How well do first-principles methods describe 6H-SrMnO3?

Bulk modulus
- calculated, r2SCAN+U: 156 GPa
- lab: 143.7 GPa (6-layer polytype, powder, synchrotron XRD in diamond anvil cell)